gamma-eucryptite (LiAlSiO4) (Pc): calculated and measured properties

Volume
- calculated, r²SCAN: 11.51 Å³/atom
- lab: 11.67 Å³/atom (diffraction)